Simulation summary

We ran PBE+D3(BJ) on a free-standing 2D crystal of monoclinic Hf2ZrSe3Te3 in Cm (layer count 1) and found that its density of states within about 0.2 eV of the Fermi level is 0.203 states/eV per atom.
When an Ir atom occupying a Ru lattice site (Ir_{Ru}) in cubic RuFeNiAl in F-43m (1 out of 8) is calculated with DFT-PBE, the lattice constant a is 5.886 Å, the mean distance from the doped site to its 8 nearest neighbours is 2.558 Å and the change in volume per atom is 0.229 %.
When the (11-20) surface of rhombohedral RbLaCl4 in R-3m (5.1-Å-thick slab) is calculated with PBE0@PBE (remark: doubtful), the theoretical smallest direct gap is 8.766 eV.
We ran PBE+D3(BJ) on CsCl-type LiAg and found that its density of states within about 0.4 eV of the Fermi level is 0.285 states/eV per atom, its shear modulus (Hill average) is 19.26 GPa, its Young's modulus (Hill average) is 51.61 GPa, its highest zone-centre vibration of the computed cell is 404.7 cm⁻¹ and its Poisson's ratio (Hill average) is 0.340.
Experimentally, NbRu2Al (Fm-3m) has a volume of 14.43 Å³/atom (diffraction). We ran DFT-PBE on cubic NbRu2Al in Fm-3m and found that its volume is 15 Å³/atom.
We ran DFT-PBE on ZrNbN2 in P-6m2 and found that its lattice constant a is 3.070 Å, its lattice constant c is 5.571 Å, its density is 7.748 g/cm³, its mean distance to the nearest neighbour is 2.236 Å and its shortest distance between two atoms is 2.217 Å.
We ran r2SCAN+D3(BJ) on a sheet of TaIrTe4 in Pmn21 (2 layers) and found that its work function is 4.5 eV.
We ran PET-MAD-S 1.6+D3(BJ) (machine-learned potential) on monoclinic In4Se3S in Cm and found that its bulk modulus is 30 GPa.
When the (110) surface of HfZrO4 in I41/a (7.1 Å film) is calculated with DFT-PBE, the theoretical band gap is 3.7 eV.
When a P atom occupying an As lattice site (P_{As}) (next to 6 Zr) in hexagonal HfZrAs2 in P-6m2 (1 out of 16) is calculated with DFT-PBE, the substitution energy is -0.3 eV.
We ran DFT-PBE on thortveitite-type Y2Si2O7 and found that its formation energy is -3.2 eV/atom.
When a neutral Sn-on-Ge antisite defect (Sn_{Ge}) in rhombohedral Sn3Ge3N8 in R-3m (28-atom cell, chemical potentials of the pure elements) is calculated with rSCAN (remark: doubtful: it includes the strain energy of another functional's geometry), the formation energy is 0.4 eV.
We ran DFT (LDA) on a sheet of HfTiSe2Te2 in Pm (1 layer) (remark: doubtful) and found that its work function is 5.2 eV.
When trigonal MgAl2Si2 in P-3m1 is calculated with DFT-PBEsol, the volume is 19 Å³/atom.
In experiments on CuInTe2 (I-42d), the bulk modulus is 45.4 GPa. We ran DFT-PBEsol on chalcopyrite CuInTe2 and found that its bulk modulus is 51 GPa.
We ran DFT (r2SCAN) on the (11-20) surface of B2AlAsSb2 in P3m1 (7.6 Å film) (remark: doubtful: it includes the strain energy of another functional's geometry) and found that its surface energy is 1.0 J/m2.
When Mn substituting for Cd in zinc-blende CdTe in F-43m (1 in 16) is calculated with DFT-PBEsol (remark: doubtful), the net spin moment of the cell is 5.003 μB.
When the (10-10) surface of NbSiC2 in P63mc (13.7 Å film) is calculated with DFT-PBE, the work function is 3.4 eV.
We ran DFT (LDA) on the (010) surface of K4NaCl5 in Immm (6.2 Å film) and found that its ionization potential is 6.4 eV.
When rhombohedral Al2NP in R3m is calculated with HSE06+D3(BJ), the theoretical widest gap near the Fermi level is 0.232 eV and the theoretical gap between filled and empty levels is 0.232 eV.
We ran HSEsol on the (0 1 0) surface of monoclinic SnGe4Te5 in Cm (8.4-Å-thick slab) and found that its theoretical band gap is 0.9 eV.
When a neutral Ca self-interstitial (Ca_{i}) in orthorhombic Sr3CaHF7 in Amm2 (24-atom cell, chemical potentials of the pure elements) is calculated with DFT-PBEsol, the formation energy is 3.5 eV.
We ran PW91 on a free-standing 2D crystal of rhombohedral GeBi2Te4 in R-3m (layer count 1) and found that its ionization potential is 4.5 eV.
When a sheet of Hf3ZrSe8 in C2/m (1 layer) is calculated with r2SCAN+D3(BJ), the mean distance to the nearest neighbour is 2.667 Å, the height between the outermost atoms is 3.115 Å, the lattice constant a is 6.512 Å and the lattice constant b is 7.535 Å.